{"compound": "alpha-GaGeTe", "system": "(0001) facet, Te termination above Ga, from the bulk band edges", "method": "hybrid DFT (HSE06)", "ionization energy [eV]": 4.7}
{"compound": "CuTe2I", "space_group": "P21/c, #14", "system": "(100) facet, I termination above Cu, from the bulk band edges", "method": "r2SCAN+rVV10", "ionization energy [eV]": 5.8}
{"compound": "zinc gallium aluminum selenide Zn3GaAlSe6", "space_group": "R3, #146", "system": "(11-20) facet, GaAlSe3 termination above Zn2Se3, from the bulk band edges", "method": "DFT (r2SCAN)", "ionization energy [eV]": 6.4}
{"compound": "ZnB2F8", "space_group": "C2/c, #15", "system": "(010) facet, 2 F termination above 2 B (out of B2F4), 4 F (out of B2F4), 2 F and Zn, from the bulk band edges", "method": "hybrid DFT (HSE06)", "ionization energy [eV]": 12.2}
{"compound": "CdZnTe2", "space_group": "Cm", "system": "(30-1) surface, ending in ZnTe (out of CdZnTe2) over CdZnTe2, from the bulk band edges", "method": "r2SCAN+rVV10", "ionization energy [eV]": 5.5}
{"compound": "Mg2CdTeSe2", "space_group": "Cmc21", "system": "(110) surface, ending in MgSe over CdTe, from the bulk band edges", "method": "r2SCAN+rVV10", "ionization energy [eV]": 6.3}
{"compound": "C6H8Ag2N4O6S", "space_group": "P-1, #2", "system": "(11-1) facet, H (out of AgCHO) termination above HO (out of HO2), a half-occupied layer of H, CNO, a half-occupied layer of H, O (out of HO2), AgH, CH2N2SO, C, AgCO (out of AgCHO) and H, from the bulk band edges", "method": "r2SCAN+rVV10", "ionization energy [eV]": 5.6}
{"compound": "C5H4N2O5Pb", "space_group": "P21/c, #14", "system": "(001) facet, H (out of CHON) termination above CON (out of CHON), C3O, CO2N, H, PbH2O, PbH2O, H, CO2N, C3O, CHON, CHON and C3O, from the bulk band edges", "method": "r2SCAN+rVV10", "ionization energy [eV]": 6.4}
{"compound": "ordered AgAlSe1.5S0.5", "space_group": "C2, #5", "system": "(110) facet, Ag termination above Se, from the bulk band edges", "method": "hybrid DFT (HSE06)", "ionization energy [eV]": 6.2}
{"compound": "BaIrSbO6", "space_group": "P312", "system": "(10-10) surface, ending in BaO2 over Ir, from the bulk band edges", "method": "DFT (r2SCAN)", "ionization energy [eV]": 3.7}
{"compound": "calcium aluminum nitride Ca3AlN3", "space_group": "P21/c, #14", "system": "(100) facet, Ca termination above Ca and N, from the bulk band edges", "method": "hybrid DFT (HSE06)", "ionization energy [eV]": 2.7}
{"compound": "trigonal CsNO3", "system": "(10-10) facet, O termination above O and O, from the bulk band edges", "method": "DFT (r2SCAN)", "ionization energy [eV]": 6.2}
{"compound": "iron molybdenum sulfide FeMo2S4", "space_group": "C2/c, #15", "system": "(20-1) facet, a half-occupied layer of S termination above Mo, Mo, a half-occupied layer of S, a half-occupied layer of S, 2 S and 2 S, from the bulk band edges", "method": "DFT (r2SCAN)", "ionization energy [eV]": 5.0}
{"compound": "AuAlS2", "space_group": "P63/mmc", "system": "(10-11) surface, ending in half a plane of Al over S, from the bulk band edges", "method": "hybrid DFT (HSE06)", "ionization energy [eV]": 6.4}
{"compound": "monoclinic CsSnCl3", "space_group": "P21/c", "system": "(010) surface, ending in half a plane of Cs over SnCl, from the bulk band edges", "method": "r2SCAN+rVV10", "ionization energy [eV]": 5.3, "measured": "CsSnCl3 (Pm-3m): ionisation energy 6.44 eV (film, UPS aligned with DFT DOS)"}
{"compound": "8H-SiC", "space_group": "P63mc, #186", "system": "(10-10) facet, SiC (out of Si3C3) termination above Si2C2 (out of Si3C3) and Si2C2, from the bulk band edges", "method": "DFT (r2SCAN)", "ionization energy [eV]": 6.0, "measured": "SiC (cubic, F-43m): ionisation energy 7 eV (photoemission threshold)"}